IrCu2Ag (No. 147) was studied in r²SCAN, where its average volume per atom equals 14.2 Å^3/atom.
InZrSbO6 (P2) was studied in r2SCAN+rVV10, where its average volume per atom equals 12.3 Å^3/atom.
Within r2SCAN+U, NaCaCoF6 (No. 150) is found to have an average volume per atom of 13.6 Å^3/atom.
CoIr3 (No. 139) was studied in r²SCAN, where its average volume per atom equals 13.6 Å^3/atom.
Ta3V (No. 6) was studied in r²SCAN, where its average volume per atom equals 17.1 Å^3/atom.
Within r2SCAN+U, AgNi4O5 (C2/m) is found to have an average volume per atom of 9.8 Å^3/atom.
CoMnTe2 (No. 115) was studied in r2SCAN+rVV10, where its average volume per atom equals 25.4 Å^3/atom.
CuSc2O4 (No. 2) was studied in r²SCAN, where its average volume per atom equals 11.9 Å^3/atom.
GaSi5 (Cmc21) was studied in r²SCAN, where its average volume per atom equals 20.2 Å^3/atom.
Ni2ZrO5 (No. 2) was studied in r2SCAN+U, where its average volume per atom equals 11.9 Å^3/atom.
Within r²SCAN, Ba4CoFeN4 (P4/mmm) is found to have an average volume per atom of 28.2 Å^3/atom.
Ti3Ru8B6 (No. 55) (non-spin-polarized) was studied in r²SCAN, where its average volume per atom equals 11.3 Å^3/atom.
Y2Ge (R-3) was studied in r²SCAN, where its average volume per atom equals 26.1 Å^3/atom.
MgSc3GeN5 (No. 1) was studied in r²SCAN, where its average volume per atom equals 11.5 Å^3/atom.
ZnBeWMoN4 (R3m) was studied in r²SCAN, where its average volume per atom equals 9.7 Å^3/atom.
Within r²SCAN, K14(Se3)(PO4)4 (No. 1) is found to have an average volume per atom of 18.3 Å^3/atom.
MnGeS3 (No. 21) was studied in r2SCAN+rVV10, where its average volume per atom equals 22.0 Å^3/atom.
NbWCo2 (Fm-3m) was studied in r²SCAN, where its average volume per atom equals 14.0 Å^3/atom.
Within r²SCAN, Sr7Bi8Ru6O42 (No. 143) is found to have an average volume per atom of 15.1 Å^3/atom.
Within r²SCAN, SrNbVO6 (No. 30) is found to have an average volume per atom of 14.2 Å^3/atom.
VSn2 (No. 70) was studied in PBEsol, where its average volume per atom equals 19.6 Å^3/atom. In experiments on it, the volume is 20.24 Å³/atom (diffraction).
Ca5Zr3Ge7TeO28 (No. 6) (non-spin-polarized) was studied in r²SCAN, where its average volume per atom equals 10.9 Å^3/atom.
Within r2SCAN+rVV10, ordered In0.5Ga1.5S3 (No. 7) is found to have an average volume per atom of 22.4 Å^3/atom.
TaMoCrC (P4mm) was studied in r²SCAN, where its average volume per atom equals 13.0 Å^3/atom.
MgSn2VO6 (R-3) was studied in r2SCAN+U, where its average volume per atom equals 12.7 Å^3/atom.
Sr3Ca6SiSb2N2 (No. 164) was studied in r2SCAN+rVV10, where its average volume per atom equals 26.4 Å^3/atom.
Within r²SCAN, BaAu3GaS4 (No. 33) is found to have an average volume per atom of 25.8 Å^3/atom.
Ni2MoO5 (I41/amd) was studied in r2SCAN+U, where its average volume per atom equals 12.7 Å^3/atom.
Within r²SCAN, In3B4 (P-1) is found to have an average volume per atom of 16.2 Å^3/atom.
CrNbO5 (Pnma) was studied in r2SCAN+U+rVV10, where its average volume per atom equals 16.2 Å^3/atom.
Ba2MnF7 (No. 14) was studied in r2SCAN+U, where its average volume per atom equals 16.1 Å^3/atom.
Within r²SCAN, BaYCuO3 (No. 13) is found to have an average volume per atom of 17.7 Å^3/atom.